Experimentally, CdS (P63mc) has a band gap of 2.4 eV (295 K). Calculations on wurtzite cadmium sulfide (P6_3mc) with DFT (r2SCAN) yield a theoretical band gap of 1.62 eV.

With PBE0, we obtain for monoclinic In5AlAs6 (Cm) a theoretical band gap of 1.30 eV.

With HSE06@PBE, we obtain for monoclinic BiSbS3 (C2) a theoretical band gap of 1.34 eV.

With DFT-PBEsol, we obtain for LuAl3O6 (R3) (+1.5% biaxial strain in the (11-20) plane) a theoretical band gap of 4.56 eV.

With GLLB-SC, we obtain for orthorhombic GaB2P3 (Cmc2_1) (+2.4% biaxial strain parallel to (100)) a theoretical band gap of 0.36 eV.

Calculations on trigonal W2MoO9 (P-3m1) (+1.5% equibiaxial strain in (0001), other strain components zero) with HSE06@PBE yield a theoretical band gap of 1.90 eV.

When MgZnO2 (alloy, P63mc) is measured, the band gap is 4.5 eV (film). Calculations on MgZnO2 (Cm) (+0.75% uniaxial strain along [100]) with PBE0@PBE yield a theoretical band gap of 4.31 eV.

In the lab, Cu2CdSnSe4 (I-42m) at ambient pressure shows a band gap of 0.96 eV. With DFT-PBEsol, we obtain for trigonal copper cadmium tin selenide (P-3m1) (P = 5 GPa) a theoretical band gap of 0.00 eV.

With DFT (LDA), we obtain for HfPt6Si6 (P6/mmm) (at 10 GPa) a theoretical band gap of 0.00 eV.

In experiments on unstrained MgO (rock-salt, Fm-3m), the band gap is 7.8 eV (approximate). With PBE0@PBE, we obtain for MgO (P42/mnm) (+2% uniaxial strain along [001], other dimensions held) a theoretical band gap of 5.66 eV.

With DFT (LDA), we obtain for orthorhombic ordered HgS0.5Se0.25Te0.25 (Pmmm) a theoretical band gap of 0.00 eV.

Calculations on trigonal Zr2InS3 (P-3m1) (P = 1 GPa) with DFT (LDA) yield a theoretical band gap of 0.00 eV.

With RPBE, we obtain for cubic MnFePtAl (F-43m) a theoretical band gap of 0.00 eV.

With DFT-PBE, we obtain for NaAgSe (I4/mmm) a theoretical band gap of 1.50 eV.

With GW (G0W0@PBE), we obtain for tetragonal ordered ZnSe0.5S0.5 (P-4m2) (+1% biaxial strain parallel to (001)) a theoretical band gap of 2.63 eV.

In the lab, RuSe2 (Pa-3) shows a band gap of 0.9 eV. With HSE06@PBE, we obtain for cubic ruthenium diselenide a theoretical band gap of 1.06 eV.